Simulation summary

We ran a calculation of Ce³⁺'s light (PBEsol ΔSCF and a learned potential's force constants) on Ca2(PF6)2ClF in P-1 (site: Ca2) and found that its width of each of the two Ce³⁺ emission bands at 300 K is 201 meV.
We ran our DFT code (r2SCAN) on Si-doped GaSb (10^20.38 cm⁻³) grown at 520 °C with an anion share of 0 (remark: in holes, at the solubility limit) and found that its doping limit in cm⁻³ (log10) is 20.34.
When silver deposited on the (100) surface of palladium at 400 K and 100 monolayers per second is calculated with VASP (PBE), the diffusion barrier on the terrace is 0.474 eV, the downward interlayer diffusion barrier is 0.469 eV, the log₁₀(N_isl/cm⁻²) is 12.75, the uncovered seed fraction at 1 ML is 16.3 % and the atoms exchanged into the seed is 0.0 %.
Experimentally, KPb2(CO3)2F (P63/mmc) has a volume of 14.12 Å³/atom (296 K, diffraction). We ran HSE06+D3 on KPb₂(CO₃)₂F in #194 and found that its V/N is 13.9 Å3/atom.
In experiments on KTlO (C2/m), the volume is 23.41 Å³/atom (diffraction). We ran r2SCAN+rVV10 on KTlO in C2/m and found that its V/N is 22.7 Å3/atom.
When KCa(N₃)₃ in #166 is calculated with an estimate of Eu²⁺'s light (r2SCAN+U ΔSCF and a learned potential's force constants), the estimated Stokes shift of divalent europium luminescence is 0.61 eV and the estimated Eu(II) PL linewidth at T = 300 K is 323 meV.
When Ba5Bi3 in P63/mcm is calculated with DFT (PBE), the heat of formation is -0.93 eV atom⁻¹.
We ran hybrid DFT (HSE06) on SnGeO2 in P21 and found that its computed band-gap energy is 2.43 eV.
When LiCaN in #62 (element: Li, temperature: 600, vacancies: 2) is calculated with PET-MAD corrected by r2SCAN, by classical dynamics (remark: perhaps an upper limit), the log₁₀ D*(Li) (value or upper bound, 600 K, 2% Li vacancies, MD with a DFT-corrected MLIP) is -5.57 cm²/s.
When a (211)-oriented surface of Ba₃BiO in #221 is calculated with r2SCAN+rVV10, the surface energy per unit area is 0.49 J/m².
When Si: silicon with 2 Pt and 2 H added, in charge state −2, structure 7b733f is calculated with our DFT code (PBEsol), the energy referenced to the starting point is 0.63 eV.
When a (001)-oriented surface of CsBaPt₂ in #59 is calculated with DFT (PBE), the E_vac − EF is 1.28 eV.